orthorhombic Li<sub>2</sub>BiSbS<sub>4</sub> in Pmma
functional: DFT-PBE
volume per atom: 21 A^3/atom

monoclinic ordered PtSi<sub>0.25</sub>Ge<sub>0.75</sub> in Pm
functional: DFT-PBE
volume per atom: 17 A^3/atom

cubic CsNaSe (cesium sodium selenide) in F-43m
functional: MACE-MPA-0 (machine-learned potential)
volume per atom: 42 A^3/atom
experimental value: CsNaSe (P4/nmm): volume 33.56 Å³/atom (diffraction)

alpha-quartz SiO<sub>2</sub> in P3<sub>2</sub>21, -0.5% biaxial strain in the (0001) plane
functional: DFT-PBEsol
volume per atom: 13 A^3/atom
experimental value: unstrained SiO2 (P3221): volume 12.56 Å³/atom (298 K, diffraction)

monoclinic Nb<sub>6</sub>CP<sub>5</sub> in P2/m
functional: DFT-PBEsol
volume per atom: 15 A^3/atom

A15 V<sub>3</sub>Si, -1% biaxial strain in the (001) plane
functional: DFT-PBE
volume per atom: 13 A^3/atom
experimental value: unstrained V3Si (Pm-3n): volume 13.03 Å³/atom (diffraction)

monoclinic Ni<sub>3</sub>Sn<sub>2</sub>Sb<sub>2</sub> (nickel tin antimonide) in C2/m, -1% biaxial strain in the (001) plane
functional: DFT-PBE
volume per atom: 18 A^3/atom

hexagonal Co-Cu compound CoCu in P-6m2, +0.8% uniaxial strain along [11-20]
functional: MEAM (force field)
volume per atom: 12 A^3/atom

TaSi in Fm-3m
functional: MACE-MPA-0 (machine-learned potential)
volume per atom: 16 A^3/atom

NbSbCl in R3m
functional: PBE+D3(BJ)
volume per atom: 22 A^3/atom

rhombohedral BaHgF<sub>4</sub> (barium mercury fluoride) in R-3m, at 8 GPa
functional: DFT-PBEsol
volume per atom: 16 A^3/atom

tetragonal LaCuOSe in P4/nmm
functional: DFT-PBE
volume per atom: 18 A^3/atom
experimental value: volume 18.19 Å³/atom (diffraction)

tetragonal Pb-Bi compound PbBi in P4/mmm
functional: rSCAN
volume per atom: 32 A^3/atom

monoclinic AlTaO<sub>4</sub> (aluminum tantalum oxide) in C2/m, -1% uniaxial strain along [010]
functional: PET-OMat-S+D3(BJ) (machine-learned potential)
volume per atom: 12 A^3/atom
experimental value: unstrained AlTaO4 (C2/m): volume 11.73 Å³/atom (diffraction)

tetragonal Hf<sub>2</sub>Ta<sub>5</sub>C<sub>7</sub> (hafnium tantalum carbide) in I4/mmm
functional: DFT-PBE
volume per atom: 12 A^3/atom

1T-CrTe<sub>2</sub>
functional: DFT (LDA)
volume per atom: 23 A^3/atom